{"compound": "Ce₄Tc₇Ge₆", "space_group": "Im3̄m", "method": "GGA-PBEsol", "density [g/cm³]": 9.52, "states at Fermi level [per eV per atom]": 1.27}
{"compound": "RaIn₂Te₄", "space_group": "I422", "method": "r2SCAN+rVV10", "density [g/cm³]": 5.89, "cohesive energy [eV/atom]": 3.35}
{"compound": "LuWO₄", "space_group": "P2/c", "method": "r2SCAN+U+rVV10", "density [g/cm³]": 10.04, "energy above competing phases [meV/atom]": 8}
{"compound": "RbY₅Te₁₄", "space_group": "P2₁/m", "method": "r2SCAN+rVV10", "density [g/cm³]": 5.93, "energy above competing phases [meV/atom]": 21, "cohesive energy [eV/atom]": 4.06}
{"compound": "Gd2S3-type Y₂O₃", "space_group": "Pnma", "experiment": "Y2O3 (Ia-3): cohesive energy = 7.21 eV per atom (with the zero-point motion left in, extrapolated to 0 K, from enthalpies of formation and atomisation); Y2O3 (cubic, Mn2O3 type, Ia-3): density = 5.01 g/cm³ (X-ray cell dimensions)", "method": "r2SCAN meta-GGA", "density [g/cm³]": 5.86, "energy above competing phases [meV/atom]": 101, "cohesive energy [eV/atom]": 7.12}
{"compound": "Mn₃O(SeO₃)₃", "space_group": "C2/m", "method": "r2SCAN meta-GGA", "density [g/cm³]": 4.20, "energy above competing phases [meV/atom]": 35, "cohesive energy [eV/atom]": 4.25, "states at Fermi level [per eV per atom]": 0.20}
{"compound": "PtAg", "space_group": "P4/mmm", "method": "r2SCAN meta-GGA", "density [g/cm³]": 15.55, "cohesive energy [eV/atom]": 4.24, "states at Fermi level [per eV per atom]": 0.511}
{"compound": "Ba₂NiRhP₂", "space_group": "Cmc2₁", "method": "r2SCAN meta-GGA", "density [g/cm³]": 5.84, "energy above competing phases [meV/atom]": 17, "cohesive energy [eV/atom]": 4.55, "states at Fermi level [per eV per atom]": 0.51}
{"compound": "LiNbO₂", "space_group": "P6̄m2", "method": "r2SCAN meta-GGA", "density [g/cm³]": 5.72, "energy above competing phases [meV/atom]": 14, "cohesive energy [eV/atom]": 6.02}
{"compound": "YSc₂In₃Se₆", "space_group": "P6₃/mcm", "method": "r2SCAN+rVV10", "density [g/cm³]": 5.33, "energy above competing phases [meV/atom]": 37, "cohesive energy [eV/atom]": 4.48}
{"compound": "Ga₇Al₇O₁₈", "space_group": "R32", "method": "r2SCAN+rVV10", "density [g/cm³]": 4.16, "energy above competing phases [meV/atom]": 97, "cohesive energy [eV/atom]": 5.67}
{"compound": "Mn₉Fe₁₁Ge₁₂", "space_group": "C2/m", "method": "r2SCAN meta-GGA", "density [g/cm³]": 7.45, "energy above competing phases [meV/atom]": 64, "cohesive energy [eV/atom]": 4.04, "states at Fermi level [per eV per atom]": 0.44}
{"compound": "BaCuSeCl", "space_group": "P4/nmm", "method": "r2SCAN meta-GGA", "density [g/cm³]": 5.30, "energy above competing phases [meV/atom]": 118, "cohesive energy [eV/atom]": 4.09}
{"compound": "Zr26N27", "space_group": "Fm-3m", "method": "r2SCAN meta-GGA", "density [g/cm³]": 7.05, "energy above competing phases [meV/atom]": 8, "cohesive energy [eV/atom]": 7.15, "states at Fermi level [per eV per atom]": 0.30}
{"compound": "Mg₂MnTiN₄", "space_group": "P2/m", "method": "GGA-PBEsol", "density [g/cm³]": 4.63, "energy above competing phases [meV/atom]": 22}
{"compound": "Hf₃Zr₇TlC₉Sb", "space_group": "P3m1", "method": "r2SCAN meta-GGA", "density [g/cm³]": 8.75, "energy above competing phases [meV/atom]": 44, "cohesive energy [eV/atom]": 7.21, "states at Fermi level [per eV per atom]": 0.27}
{"compound": "WP₃", "space_group": "Pnma", "method": "r2SCAN meta-GGA", "density [g/cm³]": 7.11, "energy above competing phases [meV/atom]": 100, "cohesive energy [eV/atom]": 4.77, "states at Fermi level [per eV per atom]": 0.34}
{"compound": "CuV₂O₅", "space_group": "Pnma", "method": "r2SCAN meta-GGA", "density [g/cm³]": 4.38, "energy above competing phases [meV/atom]": 17, "cohesive energy [eV/atom]": 5.61}
{"compound": "ScNb2C2", "space_group": "R-3m", "method": "r2SCAN meta-GGA", "density [g/cm³]": 6.24, "cohesive energy [eV/atom]": 7.08, "states at Fermi level [per eV per atom]": 0.543}
{"compound": "Zn₂GeS₄", "space_group": "I4̄2m", "method": "r2SCAN meta-GGA", "density [g/cm³]": 3.70, "energy above competing phases [meV/atom]": 7, "cohesive energy [eV/atom]": 3.39}
{"compound": "ThRu₂Si", "space_group": "Cmcm", "method": "r2SCAN+rVV10", "density [g/cm³]": 10.41, "energy above competing phases [meV/atom]": 14, "cohesive energy [eV/atom]": 6.84, "states at Fermi level [per eV per atom]": 0.30}
{"compound": "GdTa₇O₁₉", "space_group": "P6̄c2", "method": "r2SCAN meta-GGA", "density [g/cm³]": 8.60, "energy above competing phases [meV/atom]": -7, "cohesive energy [eV/atom]": 7.41}
{"compound": "HfIr", "space_group": "Cmcm", "method": "r2SCAN meta-GGA", "density [g/cm³]": 17.26, "energy above competing phases [meV/atom]": -149, "cohesive energy [eV/atom]": 7.80, "states at Fermi level [per eV per atom]": 0.31}
{"compound": "AlIr₂O₆", "space_group": "P4₂/mnm", "method": "r2SCAN meta-GGA", "density [g/cm³]": 9.33, "cohesive energy [eV/atom]": 5.45, "states at Fermi level [per eV per atom]": 0.351}